Computed values

1. PtNiAl3 (P3m1, No. 156), under 12 GPa: PBEsol volume 13.8 Å³/atom
2. lanthanum hexaboride (LaB6) (Pm-3m, No. 221): PBE density of states within about 0.2 eV of the Fermi level 0.134 states/eV per atom
3. cubic strontium zirconium trioxide: PBEsol+U calculated band gap 3.29 eV
4. Rh2Bi (Fm-3m, No. 225): r2SCAN elastic constant C44 37.61 GPa, Poisson's ratio (Hill average) 0.384, longitudinal speed of sound in a polycrystal 4.100 km/s, transverse speed of sound in a polycrystal 1.778 km/s, elastic Debye temperature 222.0 K
5. MgZn3O4 (P-4m2, No. 115), under uniaxial strain of +4.5% in the [110] direction: MACE-MPA-0 (machine-learned potential) lowest optical phonon at the zone centre (negative if imaginary) 101.5 cm⁻¹
6. Hf3CN2 (P21/m, No. 11), +2% (001) biaxial strain: r2SCAN (remark: doubtful) energy relative to the unstrained cell 15.67 meV/atom
7. MgCdTe2 (P3m1): PET-MAD-S 1.6 (machine-learned potential) lowest optical phonon at the zone centre (negative if imaginary) 36.84 cm⁻¹
8. sodium lanthanum titanate (NaLaTi2O6) (P4/mmm, No. 123), using the NaLaZr2O6 cell parameters: r2SCAN0 calculated band gap 3.93 eV
9. HgInO2 (P4mm, No. 99): PBE+D3(BJ) density of states within about 0.2 eV of the Fermi level 0.354 states/eV per atom
10. Ti2HgC2 (P4mm, No. 99), under uniaxial strain of -1.5% in the [110] direction: PBE density of states within about 0.2 eV of the Fermi level 0.270 states/eV per atom, energy relative to the unstrained cell 2.668 meV/atom, uniaxial stress, positive in tension -3.371 GPa
11. fcc elemental rhodium: PW91 bulk modulus 253 GPa; vs experiment: bulk modulus = 269 GPa
12. delta′-niobium(III) nitride (P63/mmc, No. 194): PBEsol bulk modulus 332 GPa; vs experiment: NbN (hexagonal epsilon, P63/mmc): bulk modulus = 373 GPa (ceramic, 300 K, ultrasonic measurements)
13. fcc copper: PBE density of states within about 0.2 eV of the Fermi level 0.292 states/eV per atom, mean Fermi velocity 11.27 10⁵ m/s, shear modulus (Hill average) 53.48 GPa, Young's modulus (Hill average) 143.0 GPa, elastic constant C11 180.7 GPa, elastic constant C12 129.4 GPa; vs experiment: shear modulus = 45.5 GPa (polycrystal, 291 K, worked, oscillation method), Young's modulus = 129.8 GPa (fcc), C11 = 169 GPa (cubic, single crystal, 298 K, adiabatic), C12 = 121.4 GPa (A1, single crystal, 298 K, adiabatic)
14. layered LiNiO2 (R-3m), +2.4% biaxial strain in the (0001) plane: PBEsol net moment 0.25 μB/atom
15. SnSiC2 (P-4m2): rSCAN (remark: without LO-TO splitting) top optical phonon 723 cm-1
16. Sc2TaVO8 (I-4, No. 82), -1.5% (001) biaxial strain: PBEsol mean electron mass 3.25 m_e